{"compound": "Bi2Pt2ZrSr", "space_group": "R3m", "system": "under biaxial strain of +2.25% in the (0001) plane", "method": "PBEsol", "remark": "doubtful", "density of states within about 0.2 eV of the Fermi level [states/eV per atom]": 0.101}
{"compound": "SnSb", "space_group": "P6/mmm", "system": "under 6 GPa pressure", "method": "r²SCAN", "density of states within about 0.2 eV of the Fermi level [states/eV per atom]": 0.453, "mean Fermi velocity [10⁵ m/s]": 14.75}
{"compound": "Sn2Zr2Te3Se5", "system": "sheet", "method": "r²SCAN", "density of states within about 0.2 eV of the Fermi level [states/eV per atom]": 0.178}
{"compound": "HgAg2", "space_group": "P6/mmm", "system": "constrained to the Ag2Bi lattice", "method": "PBE+D3(BJ)", "density of states within about 0.2 eV of the Fermi level [states/eV per atom]": 0.382}
{"compound": "Co5Pd", "space_group": "P-6m2", "method": "PBE", "density of states within about 0.2 eV of the Fermi level [states/eV per atom]": 0.949, "spin polarisation near the Fermi level [%]": -65.47, "largest spin moment on one atom [μB]": 1.818}
{"compound": "PdIrGeSi", "space_group": "Pm", "method": "PBE", "density of states within about 0.2 eV of the Fermi level [states/eV per atom]": 0.198}
{"compound": "ThRu2Si2", "space_group": "I4/mmm", "method": "AM05", "density of states within about 0.2 eV of the Fermi level [states/eV per atom]": 0.488}
{"compound": "BiCe2O2", "space_group": "I4/mmm", "method": "SCAN", "density of states within about 0.2 eV of the Fermi level [states/eV per atom]": 1.000, "spin polarisation near the Fermi level [%]": 73.53, "largest spin moment on one atom [μB]": 0.696}
{"compound": "TiBaGe", "space_group": "P4/nmm", "system": "under biaxial strain of +1.6% in the (001) plane", "method": "revPBE", "density of states within about 0.2 eV of the Fermi level [states/eV per atom]": 1.175}
{"compound": "IrScSi3", "space_group": "I4mm", "system": "+3% [110] uniaxial strain", "method": "PBE", "density of states within about 0.2 eV of the Fermi level [states/eV per atom]": 0.313, "energy relative to the unstrained cell [meV/atom]": 4.107, "uniaxial stress, positive in tension [GPa]": 2.751}
{"compound": "Ga2BSb3", "space_group": "P3m1", "method": "PBEsol", "density of states within about 0.2 eV of the Fermi level [states/eV per atom]": 0.046, "shear modulus (Hill average) [GPa]": 37.44, "Young's modulus (Hill average) [GPa]": 93.81, "elastic constant C11 [GPa]": 111.9, "elastic constant C12 [GPa]": 37.40, "elastic constant C13 [GPa]": 32.77}
{"compound": "Sr2Hg4CdAl", "space_group": "R-3m", "system": "on the lattice of Sr2Hg4CdIn", "method": "PBEsol", "density of states within about 0.2 eV of the Fermi level [states/eV per atom]": 0.456}
{"compound": "CdNb", "space_group": "Pmma", "system": "under biaxial strain of -0.5% in the (001) plane", "method": "optB88-vdW", "density of states within about 0.2 eV of the Fermi level [states/eV per atom]": 0.806, "mean Fermi velocity [10⁵ m/s]": 3.799}
{"compound": "SnIn3Ag3Sb", "space_group": "Pmm2", "system": "-1.2% [010] uniaxial strain", "method": "vdW-DF-cx", "density of states within about 0.2 eV of the Fermi level [states/eV per atom]": 0.362}
{"compound": "Cu3InO2", "space_group": "R-3m", "system": "under biaxial strain of +3.6% in the (0001) plane", "method": "PW91", "density of states within about 0.2 eV of the Fermi level [states/eV per atom]": 0.029, "energy relative to the unstrained cell [meV/atom]": 6.520, "mean in-plane stress, positive in tension [GPa]": 1.698}
{"compound": "SnCdCu2O4", "space_group": "P-3m1", "system": "under biaxial strain of -0.75% in the (0001) plane", "method": "PW91", "density of states within about 0.2 eV of the Fermi level [states/eV per atom]": 0.561, "largest spin moment on one atom [μB]": 0.000}
{"compound": "hexagonal HfB2", "method": "r²SCAN", "density of states within about 0.2 eV of the Fermi level [states/eV per atom]": 0.096, "shear modulus (Hill average) [GPa]": 255.6, "Young's modulus (Hill average) [GPa]": 578.6, "elastic constant C11 [GPa]": 627.6, "elastic constant C12 [GPa]": 65.62, "elastic constant C13 [GPa]": 127.8, "measured": "shear modulus 223 GPa (ceramic), Young's modulus 500 GPa (AlB2 type)"}
{"compound": "Al4Ag", "space_group": "P-6m2", "system": "under biaxial strain of +1% in the (11-20) plane", "method": "PBEsol", "density of states within about 0.2 eV of the Fermi level [states/eV per atom]": 0.367, "energy relative to the unstrained cell [meV/atom]": 0.334, "mean in-plane stress, positive in tension [GPa]": 0.583}
{"compound": "B2 AlFe", "system": "(001)-plane biaxial strain: +2.4%, cell clamped out of plane", "method": "LDA", "density of states within about 0.2 eV of the Fermi level [states/eV per atom]": 1.084, "mean Fermi velocity [10⁵ m/s]": 3.081, "spin polarisation near the Fermi level [%]": -76.18, "largest spin moment on one atom [μB]": 0.785, "energy relative to the unstrained cell [meV/atom]": 17.76, "mean in-plane stress, positive in tension [GPa]": 9.606, "measured": "unstrained AlFe (Pm-3m): ordered moment 0 μB (for Fe)"}
{"compound": "MoNbS4", "system": "sheet", "method": "WC", "density of states within about 0.2 eV of the Fermi level [states/eV per atom]": 0.485}
{"compound": "Fe2CS", "space_group": "Pmc21", "method": "PBEsol", "density of states within about 0.2 eV of the Fermi level [states/eV per atom]": 0.501, "spin polarisation near the Fermi level [%]": -4.60, "largest spin moment on one atom [μB]": 0.368}
{"compound": "Al2Ta3Sc3N2", "space_group": "Amm2", "system": "+2% [100] uniaxial strain", "method": "PBEsol", "density of states within about 0.2 eV of the Fermi level [states/eV per atom]": 0.629, "energy relative to the unstrained cell [meV/atom]": 3.884, "uniaxial stress, positive in tension [GPa]": 3.856}
{"compound": "Pt", "space_group": "Fm-3m", "method": "LDA", "density of states within about 0.2 eV of the Fermi level [states/eV per atom]": 1.750, "mean Fermi velocity [10⁵ m/s]": 4.435, "shear modulus (Hill average) [GPa]": 66.82, "Young's modulus (Hill average) [GPa]": 186.7, "elastic constant C11 [GPa]": 371.2, "elastic constant C12 [GPa]": 268.8, "measured": "shear modulus 64 GPa (approximate, depends on sample preparation), Young's modulus 168 GPa (isotropic), C11 347 GPa (cubic, single crystal, 298 K), C12 250.7 GPa (single crystal, 300 K)"}
{"compound": "FeNdO3", "space_group": "Pm-3m", "system": "under 10 GPa pressure", "method": "PBEsol", "remark": "not the ground state", "density of states within about 0.2 eV of the Fermi level [states/eV per atom]": 1.665, "spin polarisation near the Fermi level [%]": 56.98, "largest spin moment on one atom [μB]": 2.994, "measured": "FeNdO3 (Pnma) at ambient pressure: ordered moment 4.57 μB (for Fe, 43 K)"}
{"compound": "W3NbCN3", "space_group": "Cm", "method": "LDA", "density of states within about 0.2 eV of the Fermi level [states/eV per atom]": 0.359}
{"compound": "Zr2Sr2Se3Te3", "space_group": "Amm2", "system": "constrained to the Ba2Zr2Se3Te3 lattice", "method": "PBE", "density of states within about 0.2 eV of the Fermi level [states/eV per atom]": 0.243}
{"compound": "TiMoCo4", "space_group": "F-43m", "method": "PBE", "density of states within about 0.2 eV of the Fermi level [states/eV per atom]": 1.826}
{"compound": "Ni2PtPdO4", "space_group": "C2/m", "system": "under biaxial strain of +2.4% in the (100) plane", "method": "LDA", "density of states within about 0.2 eV of the Fermi level [states/eV per atom]": 0.694, "energy relative to the unstrained cell [meV/atom]": 11.76, "mean in-plane stress, positive in tension [GPa]": 7.677}
{"compound": "InNbS2", "space_group": "P-6m2", "method": "PBEsol", "density of states within about 0.2 eV of the Fermi level [states/eV per atom]": 0.311}
{"compound": "ZrVC2", "space_group": "R-3m", "system": "-2.4% uniaxial strain along [11-20]", "method": "PBE", "density of states within about 0.2 eV of the Fermi level [states/eV per atom]": 0.447, "mean Fermi velocity [10⁵ m/s]": 3.974, "energy relative to the unstrained cell [meV/atom]": 8.562, "uniaxial stress, positive in tension [GPa]": -10.46}
{"compound": "L12 Cu3Pd", "system": "under biaxial strain of +2% in the (111) plane", "method": "LDA (VWN)", "density of states within about 0.2 eV of the Fermi level [states/eV per atom]": 0.363, "mean Fermi velocity [10⁵ m/s]": 6.524}
{"compound": "γ-Cu3Sn", "space_group": "Fm-3m", "method": "PBEsol", "density of states within about 0.2 eV of the Fermi level [states/eV per atom]": 0.211, "mean Fermi velocity [10⁵ m/s]": 12.42, "energy relative to the Pmmn structure [meV/atom]": 62.80}